Computed values

Ga3 In1 Te4 (space group P3m1), +3% (0001) biaxial strain by LDA (remark: doubtful) → N(E) within ~0.2 eV of EF 0.029 states/eV per atom
V3Sb2 (space group R-3m) by LDA (remark: doubtful: it includes the strain energy of another functional's geometry) → E_form -0.2 eV/atom
O5 Ta1 W1 (space group Amm2) by PBEsol → density 7.813 g/cm³, ⟨dNN⟩ 1.920 Å, lattice parameter a 3.830 Å, unit-cell parameter b 3.835 Å, c lattice constant 12.87 Å, average distance from the Ta site to its 6 nearest neighbors 1.997 Å
Mo1 W6 (space group R-3), +1.5% (0001) biaxial strain by PBE → cell volume per atom 16 Å³ per atom
SnSi4Ge5 (space group I-4) by PET-OMat-S (machine-learned potential) → C44 56.92 GPa, Hill-averaged Poisson ratio 0.212, Vickers hardness (empirical model) 7.012 GPa, polycrystalline longitudinal sound velocity 5.475 km/s, aggregate shear-wave velocity VS 3.308 km/s, Debye characteristic temperature from elastic data 381.4 K
Se4 Sn1 W1 (space group P-6m2) by PBE+rVV10L → N(E) within ~0.2 eV of EF 0.312 states/eV per atom
Sc2InAlN4 (space group I-4m2), -0.8% biaxial strain in the (100) plane by PBEsol → E_strain 1.913 meV per atom, mean in-plane stress (negative in compression) -3.394 GPa
Al1 Co1 Cu1 (space group Pmmm), at the lattice parameters of CuRhAl by PET-OMat-S (machine-learned potential) → shear modulus (VRH average) 40.26 GPa, polycrystalline Young's modulus (Hill) 98.39 GPa, Hill-averaged Poisson ratio 0.222, polycrystalline longitudinal sound velocity 4.699 km/s, aggregate shear-wave velocity VS 2.809 km/s, Debye characteristic temperature from elastic data 365.7 K
MgCuO2 (space group P3m1), P3m1 order with 38% unlike pairs by PBE+U (remark: doubtful) → calculated band gap 0.3 eV
Mg2 O3 Zn1 (space group P-3m1), uniaxial strain ∥ [1-100]: +0.8% by LDA → me* 0.30 mₑ
V2O5, sheet, +2.4% uniaxial strain along a shortest lattice vector, other dimensions held by PBE → electron affinity 6.7 eV
C3 Si2 Ta1 (space group P3m1) by SevenNet-0 (machine-learned potential) (remark: without LO-TO splitting) → top zone-centre optical mode 824 cm⁻¹
A15 Nb3Si (space group Pm-3n) by r2SCAN → shear modulus (VRH average) 79.30 GPa, polycrystalline Young's modulus (Hill) 208.7 GPa, C11 312.8 GPa, C12 126.4 GPa, C44 71.19 GPa, Hill-averaged Poisson ratio 0.316
CsRbSnBr6 (space group F-43m) by PBE+D3(BJ) → shear modulus (VRH average) 6.82 GPa, polycrystalline Young's modulus (Hill) 17.43 GPa, C11 18.94 GPa, C12 10.16 GPa, C44 9.16 GPa
Mo by PBE → cell volume per atom 16 Å³ per atom [experimental value: volume 15.59 Å³/atom (diffraction)]
Cd1 I2, nanosheet by r2SCAN → ionization potential (IP) 6.7 eV
SnSi5 (space group Imm2), on the lattice of GeSi5 by PBEsol → bulk modulus 112 GPa
Hf1 Se6 Zr2 (space group P-3m1) by r2SCAN (remark: doubtful) → N(E) within ~0.2 eV of EF 0.159 states/eV per atom
Ag (space group R-3m) by PET-OMAD-S (machine-learned potential) → cell volume per atom 17 Å³ per atom [experimental value: Ag (Fm-3m): volume 17.06 Å³/atom (diffraction)]
Ag1 Ti2 (space group I4/mmm), at the lattice parameters of Zr₂Ag by PBEsol → ⟨dNN⟩ 2.968 Å, average distance from the Ti site to its 12 nearest neighbors 3.067 Å
O6 Pb2 Sb1 Sc1 (space group P4/mmm), uniaxial strain ∥ [110]: -3% by HSE06 → calculated lowest direct band-gap energy E_dir 3.179 eV
In1 N8 Sc6 Y1 (space group Cmmm) by HSE06 → calculated lowest direct band-gap energy E_dir 1.483 eV
Ag4 Al1 Cu3 (space group Pmm2), +3% (100) biaxial strain by r2SCAN → distance from Ag to its farthest first-shell neighbor 2.921 Å, lattice strain perpendicular to the (100) planes -2.807 %
K1 La1 O6 Sn2 (space group P4/mmm), at 5 GPa by CHGNet 0.3.0 (machine-learned potential) → cell volume per atom 13 Å³ per atom
perovskite RbMnF₃ by SevenNet-0 (machine-learned potential) → cell volume per atom 16 Å³ per atom
Ba2 O6 Pb1 Ti1 (space group Fm-3m) by PBE → cell volume per atom 15 Å³ per atom
SrAl2HfO6 (space group P4/mmm) by r²SCAN+rVV10 (remark: doubtful) → hole effective mass mh* harmonically averaged over directions 1.736 mₑ
Pb2SSe (space group P4/mmm), at 3 GPa by HSEsol → calculated lowest direct band-gap energy E_dir 0.479 eV [experimental value: PbS0.5Se0.5 (alloy, Fm-3m) at ambient pressure: band gap 0.33 eV (300 K)]
rock-salt CdSe by rev-vdW-DF2 → cell volume per atom 23 Å³ per atom [experimental value: CdSe (P63mc): volume 28.05 Å³/atom (diffraction)]
Hf1 Hg2 (space group Fd-3m) by LDA → calculated band gap 0.0 eV
Al1 As3 Ga2 (space group Imm2), uniaxial strain ∥ [010]: +3% by revPBE → lowest optical phonon frequency at Γ (imaginary shown as negative) 78.95 cm⁻¹
Ag2 As1 K1 O4 (space group I-42m) by HSE06 → calculated lowest direct band-gap energy E_dir 2.674 eV